Calculated properties

* Mo2S3Te, atomically thin sheet: r²SCAN (remark: doubtful) valence band maximum below the vacuum level 6.14 eV
* Au2BrI, sheet: PBEsol+D3(BJ)+U (remark: doubtful) EA 5.23 eV
* C10H24Cu2N4O8 [P-1], at 4 GPa: rVV10 (remark: not the ground state; doubtful) lowest optical phonon frequency at Γ (imaginary shown as negative) 78.91 cm-1
* Sr2SnO4 [P4_2/ncm], [001] axis strained uniaxially by -1%: rigid-ion Morse (force field) (remark: doubtful) ΔE vs. the undeformed cell 0.737 meV per atom, uniaxial stress (tension positive) -1.539 GPa
* C8H12P4 [P-1]: rVV10 atomic volume 12.1 A^3/atom
* Ag5Au3 [P2/m]: GGA-PBEsol atomic volume 16.8 A^3/atom
* Ca2MgAg4In3 [P-4m2]: HSEsol electronic density of states near the Fermi level (within about 0.2 eV) 0.460 states/eV per atom
* SnSe2 [R-3m]: rev-vdW-DF2 atomic volume 27.0 A^3/atom; vs experiment: SnSe2 (P-3m1): volume = 25.74 Å³/atom (diffraction)
* PbBeZn2Se4 [P3m1]: r²SCAN effective mass of electrons 0.97 m0
* Li7Cu [Fm-3m]: HSE06 (remark: doubtful: it includes the strain energy of another functional's geometry) formation energy 0.03 eV atom⁻¹
* CsCl-type FeAl, [110] axis strained uniaxially by +2%: HSE06 (remark: doubtful: the cells may be in different spin or electronic states, so their differences needn't come from the stated change) magnetization M 1.19 μB per atom
* Cu5PO4Te [P4/nmm]: BEEF-vdW formation energy -0.86 eV atom⁻¹
* C6H9TlF3NO [P2_1/c]: RS-DDH computed energy band gap 6.28 eV
* CaFeSi2 [Cmcm], at p = 7.5 GPa: PBEsol+DMFT maximum PM-phase persistent d-shell moment 0.442 μB, instantaneous d-shell moment (maximum over sites) 1.671 μB, quasiparticle mass enhancement factor m*/mb 1.417
* Hf5W4 [I4/mmm]: PET-OMAD-S (machine-learned potential) lowest optical phonon frequency at Γ (imaginary shown as negative) 49.36 cm-1
* Mg3CdGeO6 [R3m]: PET-OMat-S (machine-learned potential) shear modulus (VRH average) 23.29 GPa, E_Hill 65.26 GPa, stiffness matrix element C11 148.0 GPa, stiffness matrix element C12 94.24 GPa, stiffness matrix element C13 74.15 GPa, stiffness matrix element C33 212.8 GPa
* WV3O8 [Cmmm]: r²SCAN formation energy -2.60 eV atom⁻¹
* Cd2Hg4Se3Te3 [P3m1]: Stillinger-Weber (force field) shear modulus (VRH average) 18.50 GPa, E_Hill 49.04 GPa, stiffness matrix element C11 73.42 GPa, stiffness matrix element C12 34.36 GPa, stiffness matrix element C13 31.97 GPa, stiffness matrix element C33 76.88 GPa
* InSbSSe2 [P3m1]: HSE06+BSE median ħω of optical transitions 3.326 eV
* Sr2CrNbO6 [C2/m], (010)-layered antiferromagnetic order: HSE06 maximum local spin moment 2.765 μB
* Li2InGa4 [C2/m]: r²SCAN (remark: doubtful: it includes the strain energy of another functional's geometry) formation energy -0.10 eV atom⁻¹
* C3H12BN [R3m]: SCAN+rVV10 effective mass of electrons 1.55 m0
* Ba3CdO4 [Cmmm], keeping the Ba3SrO4 lattice: HSE06 average nearest-neighbor distance 2.659 Å, average nearest-neighbor distance at the 6-coordinate Cd site 2.652 Å
* CaZn7O8 [P3m1]: MS0 computed energy band gap 1.36 eV
* MnGeSe4 [C2/m], (110)-layered antiferromagnetic order: r2SCAN+rVV10 magnetization M 0.00 μB per atom
* LiSnCl3 [Pm]: SOGGA aggregate shear-wave velocity VS 1.352 km s⁻¹, Debye temperature derived from elastic moduli 150.4 K
* half-Heusler YNiBi, -2% isotropic strain within the (001) plane: optB88-vdW lowest optical phonon frequency at Γ (imaginary shown as negative) 144.3 cm-1
* C8H9BrN2O3 [P-1]: rVV10 formation energy -0.40 eV atom⁻¹
* InGa3PNSb2 [Pmm2]: GGA-PBEsol formation energy 0.04 eV atom⁻¹
* ZrTi3Co2Ni2Ge4 [Pm], at p = 1.5 GPa: r²SCAN distance from Ge to its farthest first-shell neighbor 2.749 Å, dilatation ΔV/V -0.870 %
* SrCuSeF [P4/nmm], +1.5% biaxial strain in the (001) plane, other dimensions held: HLE17 strong-absorption onset (α = 10 μm⁻¹) 3.337 eV, optical reflectivity at a wavelength of 589 nm 17.25 %, refractive index at a wavelength of 589 nm 2.421, extinction coefficient k at 589 nm 0.011, refractive index at a wavelength of 193 nm 2.373, extinction coefficient k at 193 nm 1.223
* ReCoIn [I4mm]: LDA magnetization M 0.00 μB per atom